LaCoAl$_{4}$ [Pmma, orthorhombic]; DFT (r2SCAN); volume per atom 18.1 Å^3/atom [measured: volume = 18.40 Å³/atom (diffraction)]
Rb$_{2}$LiInF$_{6}$ [Fm$\bar{3}$m, cubic]; r2SCAN + SOC; VB spin splitting 0.00 meV; valence-band linear Rashba/Dresselhaus spin-splitting coefficient 0.00 eV Å; CB spin splitting 0.00 meV; conduction-band spin-splitting coefficient α 0.00 eV Å
Y$_{2}$MnCo$_{2}$ [Immm, orthorhombic]; DFT (r2SCAN) (remark: metallic, and in good metals electrons carry most of the heat); ratio of bulk modulus to shear modulus 2.47; longitudinal sound velocity 4.51 km s⁻¹; shear sound velocity 2.31 km s⁻¹; average sound velocity 2.59 km s⁻¹; Debye characteristic temperature 290 K; minimum lattice thermal conductivity κ$_{min}$ 0.72 W/(m K)
CaIn5S8 [F-43m]; r2SCAN+rVV10; interband part of Im ε(ω) at a photon energy of 0.5 eV 1.7; interband part of Im ε(ω) at a photon energy of 0.75 eV 4.2; interband part of Im ε(ω) at a photon energy of 1 eV 0.63; interband part of Im ε(ω) at a photon energy of 1.25 eV 0.09; interband part of Im ε(ω) at a photon energy of 1.5 eV 0.13; interband part of Im ε(ω) at a photon energy of 2 eV 0.02